TiFeCoAl (F-43m): calculated and measured properties

Lattice constant a. Calculations give 5.761 Å with r²SCAN and 5.736 Å with GGA-PBEsol. In the lab it is 5.851 Å (powder, room-temperature XRD refinement) and 5.851 Å (Y structure, powder, 300 K, XRD Rietveld refinement).